Computed values

La2SnTe [C2/c], (24-1) surface
functional: r2SCAN+rVV10
γ_surf: 0.68 J/m^2

La3PtSn [Pnma], (103) surface
functional: DFT (r2SCAN)
work function φ: 2.55 eV

Ni8InSn8O3(BO3)15 [R3]
functional: r2SCAN+U
ΔEf: -2.14 eV per atom

Sc4Te2Se3 [C2/m]
functional: DFT (r2SCAN)
calculated band gap: 0.00 eV

TaNb4C4 [I4/m], (310) surface
functional: DFT (r2SCAN)
γ_surf: 2.02 J/m^2

Ag3SbS4 [Pmn2_1]
functional: DFT (r2SCAN)
lowest formation energy of an AB + BA antisite defect pair: 2.59 eV

UNi2Si2 [I4/mmm], (103) surface, slab: large
functional: DFT (r2SCAN)
r2SCAN Ead(OH): -1.19 eV

Ca3Pd2O7 [Cmc2_1], (100) surface
functional: DFT (r2SCAN)
r2SCAN-calculated energy of nondissociative adsorption of H2: -0.11 eV

LiCaAs [Pnma]
functional: G0W0 with spin-orbit coupling
calculated band gap: 2.34 eV

RbSnS4 [P2_1/c], (10-1) surface
functional: r2SCAN+rVV10
γ_surf: 0.30 J/m^2

Ti2SnO6 [P4_2/mnm]
functional: a fit to the RPA's screening (on r2SCAN's bands)
screening parameter μ: 1.42 Å⁻¹

Mg3V2O8 [Cmce]
functional: r2SCAN+U
bulk elastic modulus: 121 GPa

Ta2VB4 [Immm]
functional: DFT (PBEsol)
ΔEf: -0.80 eV per atom

CsZnI3 [Cmc2_1]
functional: r2SCAN+rVV10
mass density: 4.58 g/cm3
decomposition energy (negative if stable): -1 meV per atom
crystal binding energy relative to isolated atoms: 2.50 eV per atom

Ni2Ga2Si [P-3m1], (01-12) surface
functional: DFT (r2SCAN)
H adsorption energy (r2SCAN): -0.04 eV
r2SCAN Ead(CO): -1.342 eV
E_ads(H) − E_ads(CO) (r²SCAN): 1.30 eV

Ag2CdSiTe4 [I-42m], (001) surface
functional: r2SCAN+rVV10
remark: may be polar
γ_surf: 0.85 J/m^2

Ag2CdSiS4 [I-42m]
functional: DD-r2SCANH with spin-orbit coupling
calculated band gap: 2.50 eV
lab value: Ag2CdSiS4 (Pmn21): band gap = 2.56 eV (powder, diffuse reflectance)

rock-salt YS [Fm-3m], NM calculation
functional: r2SCAN+rVV10
atomic volume: 20.9 A^3/atom
lab value: YS (Fm-3m): volume = 20.65 Å³/atom (diffraction)

Ba2Sb2O5 [Pnma]
functional: DFT (r2SCAN)
ΔEf: -2.28 eV per atom

Be31CoO32 [Fmm2]
functional: DFT (r2SCAN)
remark: the magnetic order is undecided
magnetization M: 0.05 μ_B/atom

Zr3TlO [Cmcm], (130) surface
functional: DFT (r2SCAN)
γ_surf: 1.35 J/m^2

BaS3 [P-421m], (101) surface
functional: DD-RSH-CAM, as a correction to r2SCAN
remark: about 1.3 eV more on a face of like energy
EA (DD-RSH-CAM): 2.36 eV
E_vac − E_VBM (DD-RSH-CAM, lowest-energy surface): 5.34 eV

Nb3Si [I-4], Cd interstitial defect (Cd_i)
functional: DFT (r2SCAN)
remark: with the framework broken
interstitial cadmium binding energy: -4.56 eV

CdPdAs4O12 [P-31m], (0001) surface
functional: DFT (r2SCAN)
remark: may be polar
γ_surf: 1.63 J/m^2